With PBEsol, we obtain for MoWN [R3m, no. 160] (under 6 GPa) a cell length a of 2.859 Å, a unit-cell parameter c of 14.84 Å, a ρ of 13.94 g/cc, a nearest-neighbor distance averaged over all atoms of 2.130 Å, a shortest Mo nearest-neighbour distance of 2.129 Å and a distance from molybdenum to the furthest atom in its first coordination sphere of 2.129 Å. Calculations on FeB-type titanium monosilicide [Pnma, no. 62] (under 6 GPa) with PBE yield a cell length a of 6.428 Å, a unit-cell edge length b of 3.608 Å, a unit-cell parameter c of 4.950 Å, a ρ of 4.395 g/cc, a nearest-neighbor distance averaged over all atoms of 2.458 Å and a shortest Si nearest-neighbour distance of 2.379 Å. Experimentally, TiSi (FeB type, Pnma) at ambient pressure has a density of 4.34 g/cm³. Experimentally, TiSi (Pnma) has a = 6.55, b = 3.64, c = 4.99 Å (published cell of synthetic TiSi, on the paper's own axes). Calculations on MgZnSeTe [Pmm2] with PBEsol yield a cell length a of 4.210 Å, a unit-cell edge length b of 4.276 Å, a unit-cell parameter c of 6.050 Å, a ρ of 4.517 g/cc, a nearest-neighbor distance averaged over all atoms of 2.545 Å and a shortest Se nearest-neighbour distance of 2.497 Å. With PBEsol, we obtain for SiGeO4 [Cmmm] a cell length a of 6.062 Å, a unit-cell edge length b of 6.129 Å, a unit-cell parameter c of 2.785 Å, a ρ of 5.286 g/cc, a nearest-neighbor distance averaged over all atoms of 1.809 Å and a shortest O nearest-neighbour distance of 1.799 Å. Calculations on Mo₃O [P3̄1c, no. 163] (under 4.5 GPa) with PBEsol yield a cell length a of 4.939 Å, a unit-cell parameter c of 9.746 Å, a ρ of 9.801 g/cc, a nearest-neighbor distance averaged over all atoms of 2.144 Å, a shortest O nearest-neighbour distance of 2.139 Å and a distance from oxygen to the furthest atom in its first coordination sphere of 2.175 Å. Calculations on Cu2PbGeSe4 [I-4] with PBEsol yield a cell length a of 5.782 Å, a unit-cell parameter c of 11.87 Å, a ρ of 6.050 g/cc and a nearest-neighbor distance averaged over all atoms of 2.475 Å. Calculations on half-Heusler titanium cobalt antimonide with r2SCAN yield a cell length a of 5.853 Å, a ρ of 7.572 g/cc, a nearest-neighbor distance averaged over all atoms of 2.534 Å, a shortest Sb nearest-neighbour distance of 2.534 Å and a distance from antimony to the furthest atom in its first coordination sphere of 2.534 Å. Experimentally, it has a = 5.882 Å (half-Heusler, MgAgAs type, ceramic, 300 K, X-ray powder diffraction with Ge standard). With PBE, we obtain for GeSi₂O₆ [C222, no. 21] (ε_[001] = -2%, uniaxial) a cell length a of 5.234 Å, a unit-cell edge length b of 9.234 Å, a unit-cell parameter c of 5.610 Å, a ρ of 2.753 g/cc, a nearest-neighbor distance averaged over all atoms of 1.646 Å and a mean ε_trans of 0.867 %. Calculations on niobium phosphide [I4₁md, no. 109] with PBE yield a cell length a of 3.343 Å, a unit-cell parameter c of 11.44 Å, a ρ of 6.439 g/cc, a nearest-neighbor distance averaged over all atoms of 2.541 Å and a minimum pair distance r_min around Nb sites of 2.541 Å. In the lab, it shows a = 3.325, c = 11.38 Å (NbP type, room-temperature phase) and a density of 6.5 g/cm³ (tetragonal, 298 K). Calculations on RbAgNiO2 [Cccm] with PBE+U yield a cell length a of 9.514 Å, a unit-cell edge length b of 10.31 Å and a unit-cell parameter c of 6.825 Å. With PBEsol, we obtain for Hg₂Cu₁₀Sb₄S₁₃ [I4̄2m, no. 121] (biaxially strained by -1% in the (001) plane) a cell length a of 10.18 Å, a unit-cell parameter c of 10.79 Å, a ρ of 5.759 g/cc, a nearest-neighbor distance averaged over all atoms of 2.292 Å, a shortest Cu nearest-neighbour distance of 2.221 Å and a distance from copper to the furthest atom in its first coordination sphere of 2.282 Å. With PBE, we obtain for half-Heusler FeTaSb [F4̄3m, no. 216] a cell length a of 5.953 Å, a ρ of 11.29 g/cc, a nearest-neighbor distance averaged over all atoms of 2.578 Å, a shortest Ta nearest-neighbour distance of 2.578 Å and a distance from tantalum to the furthest atom in its first coordination sphere of 2.578 Å. In experiments on it, a = 5.938 Å (cubic half-Heusler, ceramic, powder XRD). Calculations on SnCs₂Br₃I₃ [Fmm2, no. 42] with PBE yield a cell length a of 11.60 Å, a unit-cell edge length b of 11.72 Å, a unit-cell parameter c of 11.77 Å, a ρ of 4.170 g/cc, a nearest-neighbor distance averaged over all atoms of 3.067 Å and a shortest I nearest-neighbour distance of 2.888 Å. Calculations on NiCo₄Si₁₀ [I4/m, no. 87] (biaxially strained by -0.75% in the (001) plane) with PBEsol yield a cell length a of 8.344 Å, a unit-cell parameter c of 5.377 Å, a ρ of 5.103 g/cc, a nearest-neighbor distance averaged over all atoms of 2.294 Å, a shortest Ni nearest-neighbour distance of 2.320 Å and a distance from nickel to the furthest atom in its first coordination sphere of 2.320 Å. With PBEsol, we obtain for GaInSc₂Se₆ [R3, no. 146] (biaxially strained by +1% in the (0001) plane) a cell length a of 6.785 Å, a unit-cell parameter c of 17.88 Å, a ρ of 5.229 g/cc, a nearest-neighbor distance averaged over all atoms of 2.629 Å, a shortest Se nearest-neighbour distance of 2.598 Å and a distance from selenium to the furthest atom in its first coordination sphere of 2.829 Å. With r²SCAN+rVV10, we obtain for monoclinic ferroelectric SnPS₃ a cell length a of 6.537 Å, a unit-cell edge length b of 7.459 Å, a unit-cell parameter c of 11.53 Å, a ρ of 3.497 g/cc, a nearest-neighbor distance averaged over all atoms of 2.162 Å and an interaxial angle β in the conventional cell of 123.8 deg. In the lab, SnPS3 (Pc) shows a = 6.529, b = 7.485, c = 11.317 Å (on the paper's own axes) and a density of 3.56 g/cm³.